BeCd3S4 (I-42m, No. 121) by TASK => mh* (harmonic average over directions) 0.499 m_0
CH6N3O4Re (P-1, No. 2), pressurized to 2 GPa by r²SCAN+D3(BJ) => a 4.686 angstrom, b lattice parameter 7.479 angstrom, unit-cell edge length c 8.323 angstrom, density 3.749 g/cm^3, average nearest-neighbour interatomic distance 1.274 angstrom, distance from oxygen to the furthest atom in its first coordination sphere 2.114 angstrom [measured: CH6N3O4Re (P-1): a = 4.966, b = 7.719, c = 8.442 Å (single crystal, 100 K, single-crystal diffraction, on the paper's own axes)]
BaNiS2O8 (R-3, No. 148), lattice fixed to that of BaNiSe2O8 by HSE06 => calculated bandgap energy 5.75 eV
NaCl-type cadmium telluride, biaxial ε∥ = -0.75%, (110) plane by MS-B86bl => average volume per atom 27.8 Å3/atom [measured: unstrained CdTe (F-43m): volume 34.01 Å³/atom (diffraction)]